Calculated properties

When PtRh3Ni2Al6 (I4mm) is calculated with r2SCAN+rVV10, the ΔEf is -0.9 eV/atom. Experimentally, undoped SiO2 (amorphous) has a band gap of 8.9 eV (approximate). We ran DD-PBE0 on Be on the Si site in α-cristobalite silica (P41212) (sublattice concentration 1/8) and found that its calculated max. energy gap near EF is 4.347 eV, its calculated HOMO-LUMO energy gap ΔEHL is 4.072 eV, its total spin moment ms of the cell is 2 μ_B and its largest local magnetic moment (spin contribution) is 0.431 μ_B. When Ni3Sr2 (Immm) is calculated with BLYP (remark: without LO-TO splitting), the highest Γ-point phonon frequency is 245 cm-1. When ordered CuTa0.5Nb1.5Sb3 (Fmm2) is calculated with PET-OMAD-S (machine-learned potential), the Voigt–Reuss–Hill shear modulus is 71.04 GPa, the E_Hill is 179.9 GPa, the highest zone-center phonon frequency of the computed cell is 233.1 cm-1, the energy relative to the composition-weighted average of CuNb2Sb3 and CuTa2Sb3 in their P-4m2 forms is -0.373 meV/atom, the νH is 0.266 and the polycrystalline P-wave velocity is 4.855 km/s. When the (110) surface of Mg2GeO4 (Pbam) (8.9 Å film) is calculated with MS-PBEl, the E_vac − E_CBM is 3.0 eV. We ran optB88-vdW on Al3Cu4 (R3m) (remark: doubtful) and found that its DOS within ~0.4 eV of EF is 0.266 states/eV per atom. We ran r²SCAN on Ag3Pd5 (Fmmm) and found that its average volume per atom is 16 Å³ per atom. When C15 LaFe2 (Fd-3m) is calculated with r²SCAN, the DOS within ~0.4 eV of EF is 0.941 states/eV per atom, the DOS spin polarization near EF is -45.75 % and the largest local magnetic moment (spin contribution) is 2.639 μ_B. When the (100) facet of ordered Ga0.5Al0.5Sb (Pmn21) (t_film = 4.3 Å) is calculated with r²SCAN, the E_vac − E_CBM is 3.8 eV. When the (001) facet of Ni8Te (I4/mmm) (t_film = 3.6 Å) is calculated with r²SCAN, the average nearest-neighbour interatomic distance is 2.402 angstrom, the film thickness measured between the outermost atomic centers is 2.833 angstrom and the shortest interatomic distance is 2.351 angstrom. We ran GGA-PBEsol on In2Sc6O (Fm-3m) and found that its DOS within ~0.4 eV of EF is 1.011 states/eV per atom. When In5Al (Cmmm) is calculated with r²SCAN (remark: doubtful), the DOS within ~0.4 eV of EF is 0.452 states/eV per atom. We ran mTASK on CdNaRbSe2 (Cccm) and found that its electron effective mass is 0.39 mₑ. When Al2Ru3Ti (P-3m1) is calculated with r²SCAN, the DOS within ~0.2 eV of EF is 0.562 states/eV per atom. We ran GGA-PBEsol on SrNiS2O (Cmcm) and found that its DOS within ~0.4 eV of EF is 0.561 states/eV per atom and its highest zone-center phonon frequency of the computed cell is 560.3 cm-1. We ran MACE-MPA-0 (machine-learned potential) on Cu2InSb (Pmc21) and found that its Debye temperature from elastic constants is 175.2 K. When N on the C site in InZr6C (R-3) (sublattice concentration 1/4) is calculated with r²SCAN, the a-axis length is 8.630 angstrom, the lattice parameter c is 7.792 angstrom, the average nearest-neighbor distance at the 6-coordinate dopant site is 2.250 angstrom and the ΔV_atom/V_atom is -0.549 %. Measurements on AsAgSe2 (R-3m) find a = 3.915, c = 20.376 Å (diffraction). We ran r²SCAN on AsAgSe2 (R-3m) and found that its a-axis length is 3.893 angstrom, its lattice parameter c is 19.60 angstrom, its density is 6.600 g cm⁻³, its average nearest-neighbour interatomic distance is 2.753 angstrom and its mean separation ⟨d⟩ between arsenic and its 6 closest neighbors is 2.728 angstrom. We ran HSE06+D3 on a freestanding sheet of ordered HfS1.5Te0.5 (C2/m) (N = 4 layers) and found that its E_vac − E_CBM is 4.9 eV. We ran rev-vdW-DF2 on Sb2STe2 (P2/m) and found that its ΔEf is -0.2 eV/atom. We ran r²SCAN on the (010) facet of GaIn2BiS6 (P21/m) (t_film = 3.8 Å) and found that its IP is 6.6 eV. When Pb on the Ga site in beta-silver gallium oxide (sublattice concentration 1/8) is calculated with r²SCAN, the a-axis length is 5.621 angstrom, the b is 7.194 angstrom, the lattice parameter c is 5.565 angstrom, the average nearest-neighbor distance at the 4-coordinate dopant site is 2.158 angstrom and the ΔV_atom/V_atom is 3.136 %. When InSbTe2 (R-3m) is calculated with r²SCAN, the ΔEf is -0.2 eV/atom. When AgInSe2 (silver indium selenide) (R-3m) is calculated with GGA-PBEsol, the DOS within ~0.2 eV of EF is 0.375 states/eV per atom and the Fermi velocity averaged over the Fermi surface is 4.687 10⁵ m/s.